Simulation summary

| Crystal | Space group | System | observed | Theory | Remark | Result |
|---|---|---|---|---|---|---|
| tetragonal diplatinum silicide | - | +1% biaxial strain in the (001) plane | - | DFT (PBEsol) | - | near-Fermi-level density of states (DOS, window half-width ≈ 0.2 eV) 0.287 states/eV per atom; mean carrier speed at the Fermi energy 9.163 10⁵ m/s; unscreened plasma energy averaged over polarisation directions 6.999 eV; ω<sub>p</sub> (basal plane) 5.969 eV; Drude plasma frequency for light polarized along c 8.701 eV; ⟨ρλ⟩ (orientational average) 10.85 10⁻¹⁶ Ω m² |
| Al<sub>3</sub>CuCo | P3m1, #156 | - | - | DFT (PBEsol) | - | elastic stiffness c33 292.2 GPa; elastic stiffness c44 85.91 GPa; unscreened plasma energy averaged over polarisation directions 4.723 eV; ω<sub>p</sub> (basal plane) 5.118 eV; Drude plasma frequency for light polarized along c 3.812 eV; ⟨ρλ⟩ (orientational average) 15.30 10⁻¹⁶ Ω m² |
| Ti<sub>2</sub>ZrN<sub>3</sub> | P-3m1, #164 | - | - | DFT (PBEsol) | - | formation energy -1.88 eV per atom |
| LiBO2 | I-42d | -0.75% biaxial strain in the (001) plane | unstrained LiBO2 (P21/c): optical gap 7.56 eV (vacuum-UV transmission cutoff) | PW91 | - | calculated direct band gap 7.490 eV |
| β-lead fluoride | - | - | density 7.79 g/cm³ (fluorite, single crystal, 300 K, X-ray density), a = 5.931 Å (diffraction) | DFT (PBEsol) | - | calculated density 7.965 g/cm3; mean nearest-neighbour distance 2.551 Å; unit-cell edge length a 5.891 Å; ⟨d<sub>NN</sub>⟩ (Pb site, 8-fold coordination) 2.551 Å |
| D022 titanium trialuminide | - | +1% uniaxial strain along [110] | - | MACE-MPA-0 (machine-learned potential) | - | E(ε) − E(0) 1.316 meV atom⁻¹; longitudinal stress in uniaxial tension (+) or compression (−) 2.669 GPa |
| W<sub>2</sub>PbSrO<sub>8</sub> | I-4, #82 | - | - | DFT (PBEsol) | - | bulk modulus B 73 GPa |
| ordered Hf<sub>0.5</sub>Ti<sub>0.5</sub>N | P-6m2, #187 | - | - | DFT (PBEsol) | - | formation energy -1.80 eV per atom |
| Mg3PbSe4 | P-43m | on the lattice of Mg3HgSe4 | - | DFT (PBEsol) | - | m<sub>e</sub>* 0.54 m_e |
| AlCuNi | P3m1, #156 | - | - | r2SCAN meta-GGA | without LO-TO splitting | highest-frequency Γ mode without LO–TO splitting 350 cm^-1 |
| rutile ruthenium dioxide | - | - | resistivity 35.2 μΩ cm (295 K) | r2SCAN meta-GGA | - | room-temperature resistivity 32.6 uOhm cm |
| MgK<sub>2</sub>Cl<sub>4</sub> | I4/mmm, #139 | - | - | r2SCAN meta-GGA | - | formation energy -2.21 eV per atom |
| InGaN2 | P3m1 | on the lattice of InAlN2 | In0.5Ga0.5N (alloy, wurtzite, P63mc): band gap 1.75 eV (film, 295 K, optical absorption) | GW (G₀W₀@PBE) | - | calculated direct band gap 1.146 eV |
| NiAs-type vanadium phosphide | P6<sub>3</sub>/mmc, #194 | - | - | r2SCAN meta-GGA | doubtful | electron-phonon interaction constant lambda 0.273 |
| ordered Cd<sub>0.5</sub>Zn<sub>0.5</sub>O | P-4m2, #115 | - | - | HSE06 hybrid DFT | - | calculated band gap 1.45 eV |
| C | Fd-3m | +0.8% uniaxial strain along [001] | - | GFN1-xTB (tight binding) | - | E(ε) − E(0) 1.066 meV atom⁻¹; longitudinal stress in uniaxial tension (+) or compression (−) 7.689 GPa |